Computed values

- Mg₂Sb₂O₅ in C2/c, No. 15: DFT (PBE) theoretical smallest valence-to-conduction band separation at the same k-point 3.73 eV
- Hf3GeO7 in R3m: hybrid DFT (HSE06) theoretical E_gap 4.44 eV
- Th₃Pt₃Sb₄ in I4̄3d, No. 220: hybrid DFT (HSE06) theoretical smallest valence-to-conduction band separation at the same k-point 1.43 eV
- La₂SeS₂ in Pnma, No. 62: DFT (PBE) total magnetic moment per atom 0.00 μ_B/atom
- LiNdO₂ in I4̄m2, No. 119: DFT (r2SCAN) (remark: 4f levels left out) theoretical smallest valence-to-conduction band separation at the same k-point 2.31 eV
- LiInS₂ in Cm, No. 8: DFT (r2SCAN) total magnetic moment per atom 0.00 μ_B/atom
- Cs2Pd3Se4 in Fmmm: hybrid DFT (HSE06) theoretical E_gap 1.81 eV
- AuCu3-type YIn3 in Pm-3m, no spin: DFT (r2SCAN) volume 24.6 Å^3/atom; vs lab value: YIn3 (Pm-3m): volume 24.33 Å³/atom (diffraction)